HfZrS3Te [P3m1], neutral Zr vacancy, 24-atom cell, from the pure elements; PBE+D3(BJ); defect formation energy: 4.87 eV
MgZnSe$_{2}$ [R3m]; PBEsol+D3 (remark: without LO-TO splitting); highest phonon wavenumber at q = 0 (without LO–TO splitting): 314 cm⁻¹
Zr$_{3}$Si$_{3}$N$_{8}$ [R3]; r2SCAN0; calculated largest gap near E$_{F}$: 4.662 eV; calculated occupied-unoccupied gap: 4.662 eV
TaVO5 [Pnma], neutral V vacancy, 28-atom cell; DFT (PBEsol); net spin magnetic moment per cell: 3 μB
Pd2LiBi [Fm-3m]; DFT (PBEsol); volume per atom: 16.8 Å³ per atom
K2Ge2CS [P3m1], (11-20) surface, 7.0 Å film; DFT (PBE); E$_{vac}$ − E$_{CBM}$: 1.28 eV
Ru$_{3}$Pt [Pm-3m]; DFT (PBEsol); density of states within about 0.2 eV of the Fermi energy: 0.987 states/eV per atom; Fermi velocity averaged over the Fermi surface: 6.135 10⁵ m/s
Mo$_{4}$S$_{5}$Se$_{3}$ [P3m1], neutral sulfur-site vacancy (site 1 of 5), 36-atom cell, chemical potentials of the pure elements; DFT (LDA) (remark: doubtful: it includes the strain energy of another functional's geometry); defect formation energy: 3.49 eV
HfTe5 [Cmcm]; MACE-MPA-0+D3(BJ) (machine-learned potential); volume per atom: 32.4 Å³ per atom; vs measured: volume = 32.95 Å³/atom (diffraction)
KLaHf$_{2}$O$_{6}$ [Fm-3m]; SevenNet-l3i5 (machine-learned potential); volume per atom: 14.1 Å³ per atom
FeCoPtNi [P4mm]; EAM (force field) (remark: without LO-TO splitting); highest phonon wavenumber at q = 0 (without LO–TO splitting): 296 cm⁻¹
fluorite CdF$_{2}$ [Fm-3m], (110) surface plane, thickness t = 9.4 Å; optB86b-vdW; E$_{vac}$ − E$_{CBM}$: 4.37 eV; vs measured: CdF2 (fluorite, Fm-3m): electron affinity = 4 eV (single crystal, photoemission yield)
LiBeBO$_{3}$ [P-1], (010) surface plane, thickness t = 7.9 Å; PET-OMat-S (machine-learned potential); surface energy σ: 1.21 J/m²
TiSi, slab cut parallel to the (100) plane, with a thickness of about 10 Å; SCAN; work function Φ: 2.95 eV
Mn$_{6}$FeCu [Pm-3], manganese-site hafnium, 16.7% Hf doping; DFT (PBE); density of states within about 0.4 eV of the Fermi energy: 1.334 states/eV per atom; spin polarization P close to the Fermi level: 2.55 %; net spin magnetic moment per cell: 4.019 μB; max. atomic spin moment m$_{s}$: 1.245 μB
Co$_{2}$IrAl$_{3}$ [P-3m1]; DFT (PBEsol); volume per atom: 12.1 Å³ per atom
SiGe [Iba2]; MS2; density of states within about 0.4 eV of the Fermi energy: 0.075 states/eV per atom
C15 TaV$_{2}$, neutral tantalum-site vacancy, in the vanadium-rich limit, using a cell of 24 atoms; DFT (PBE); defect formation energy: 5.05 eV
ScNbSi4 [F222], (110) surface, 4.2 Å film; DFT (PBEsol); work function Φ: 3.70 eV
YSn$_{3}$ [Pm-3m]; RPBE; Fermi velocity averaged over the Fermi surface: 7.547 10⁵ m/s
LiAuSn$_{2}$ [P-3m1], (10-10) surface plane, thickness t = 11.3 Å; rev-vdW-DF2; density of states within about 0.2 eV of the Fermi energy: 0.392 states/eV per atom
SrMgF$_{4}$ [Cmc2$_{1}$], magnesium-site sodium, site fraction 1/4; DFT (PBE); substitutional energy: 5.89 eV
Li4NF [I41/a], C substituting for N, 1 in 8; DFT (PBEsol); substitutional energy: 4.14 eV
TiZrNTe$_{2}$ [R3m], 2D sheet, layer number N = 1; DFT (LDA); density of states within about 0.2 eV of the Fermi energy: 0.381 states/eV per atom